Computed values

Q: What does HSE06+D3(BJ) give for a neutral Se vacancy in Zr3Se2Te4 in P-3m1 (36-atom cell)?
A: The density of states within about 0.4 eV of the Fermi energy is 0.195 states/eV per atom.

Q: What does DFT (LDA) give for an In-for-Hg substitution in ZnHgCd2S4 in No. 6 (on 1 of 4 sublattice sites) (remark: doubtful: it includes the strain energy of another functional's geometry)?
A: The ΔE_sub is -0.1 eV.

Q: What does r2SCAN+SOC give for the (11-20) surface of Rb2NaMnH6 in P-3m1 (5.9 Å film)?
A: The E_vac − E_VBM is 1.9 eV.

Q: What does hybrid DFT (HSE06) give for a 2D sheet of PbCN2 in No. 62 (1-layer)?
A: The E_vac − E_VBM is 5.0 eV.

Task: estimate the DFT (PBEsol) result for Ir2Ti in No. 65.
Answer: cell volume per atom 14 Å³/atom

Q: What does hybrid DFT (HSE06) give for InRh3 in No. 59?
A: The density of states within about 0.2 eV of the Fermi energy is 0.590 states/eV per atom.

Task: estimate the mBJ result for post-perovskite NiNaF3 (remark: not the ground state).
Answer: largest atomic spin magnetic moment 1.868 Bohr magnetons
As measured, NiNaF3 (orthorhombic, Pnma) has an ordered moment of 2 μB (for Ni, 4.2 K).

Task: estimate the optB88-vdW result for a Sb-for-Se substitution (site 5 of 6) in a sheet of Pt2SSe3 (with 16.7% antimony) (remark: doubtful).
Answer: work function 5.9 eV

Q: What does hybrid DFT (HSE06) give for ZnMgO2 in No. 122 (+0.75% biaxial strain in the (001) plane)?
A: The computed width of the largest electronic gap close to E_F is 3.684 eV and the computed energy gap between occupied and unoccupied states is 3.684 eV.
In the lab, ZnMgO2 (alloy, P63mc) shows a band gap of 4.5 eV (film).

Q: What does DFT (LDA) give for a neutral Cu vacancy in CuY2Mg3 in No. 166 (24-atom supercell, elemental reference states) (remark: doubtful: it includes the strain energy of another functional's geometry)?
A: The ΔE_f is 0.8 eV.

Task: estimate the DFT (LDA) result for Mg2TeS in No. 8.
Answer: bulk modulus B 40 GPa

Q: What does rVV10 give for a neutral Mo vacancy (next to 5 Se and 1 Te) in Mo3TaSe7Te in No. 8 (24-atom supercell, elemental reference states) (remark: doubtful: it relaxed to a cell whose proportions differ from the given one's by over 8%)?
A: The ΔE_f is 3.7 eV.